Calculated properties

When rhombohedral In4Ga3P3As4 (R3m) (at 1.5 GPa) is calculated with r2SCAN, the volume is 24.3 Å³ per atom.

When tetragonal Ru2CoNiAl4 (P4mm) is calculated with HSE06, the volume is 12.4 Å³ per atom.

We ran PBEsol on UNCl (P4/nmm) and found that its volume is 16.9 Å³ per atom. Experiment gives UNCl (P4/nmm) a volume of 17.97 Å³/atom (diffraction).

We ran MACE-MPA-0 (machine-learned potential) on orthorhombic Ti3Ir2PdZnIn2 (Amm2) and found that its volume is 16.6 Å³ per atom.

When monoclinic C2H12Ga2N2 (P21/c) is calculated with r2SCAN+D3(BJ), the volume is 9.4 Å³ per atom.

We ran PBEsol on cubic In2Ge2S7 (Fd-3m) (at 2 GPa) and found that its volume is 19.8 Å³ per atom.

We ran PBEsol on Ga4P3Bi (I-42m) and found that its volume is 22.5 Å³ per atom.

When Ta8Ni3Pt (I4122) is calculated with r2SCAN, the volume is 16.0 Å³ per atom.

When monoclinic ZrSn2S2Se4 (Cm) (at 2 GPa) is calculated with r2SCAN+D3(BJ), the volume is 23.8 Å³ per atom.

When tetragonal ordered Ba0.5Sr0.5Se0.75Te0.25 (I4/mmm) (at 8 GPa) is calculated with r2SCAN, the volume is 30.9 Å³ per atom.

When L21-TiNi2Al (+1.6% biaxial strain in the (001) plane) is calculated with LDA, the volume is 12.2 Å³ per atom.

We ran r2SCAN on hexagonal Y3FeGa5 (P-62m) (remark: doubtful) and found that its volume is 19.5 Å³ per atom.

We ran SevenNet-0 (machine-learned potential) on tetragonal Ti2Co5NiAl4 (I4/mmm) and found that its volume is 12.3 Å³ per atom.

When Sn3Si (Imm2) (at 1.5 GPa) is calculated with LDA, the volume is 29.4 Å³ per atom.

When tetragonal HfIrIn5 (P4/mmm) is calculated with r2SCAN, the volume is 21.7 Å³ per atom.

We ran PBEsol on tetragonal BaYAs (I4/mmm) and found that its volume is 29.8 Å³ per atom.

We ran PBEsol on rhombohedral Nb2Fe3Ni (R-3m) (spins parallel) and found that its volume is 12.5 Å³ per atom.

When monoclinic Y2Cr2C3 (C2/m) is calculated with PET-OMat-S (machine-learned potential), the volume is 13.4 Å³ per atom.

We ran PET-MAD-S 1.6 (machine-learned potential) on orthorhombic Sc5AsTe4 (Immm) and found that its volume is 24.5 Å³ per atom.

We ran r2SCAN on orthorhombic K2CdSiTe4 (Fmm2) and found that its volume is 33.5 Å³ per atom.

When tetragonal Rb2Cd2SbBi (P4mm) is calculated with r2SCAN, the volume is 35.4 Å³ per atom.

When NbWMo2Si2Ge6 (Imm2) is calculated with MACE-MPA-0 (machine-learned potential), the volume is 15.2 Å³ per atom.

We ran PET-OMat-S+D3(BJ) (machine-learned potential) on triclinic C10H10Cl2CdN6O2 (P-1) (+2.4% biaxial strain in the (001) plane) and found that its volume is 11.1 Å³ per atom.

When monoclinic CaV2O6 (calcium metavanadate) (C2/m) (-0.5% uniaxial strain along [010]) is calculated with PET-OMAD-S (machine-learned potential), the volume is 14.8 Å³ per atom.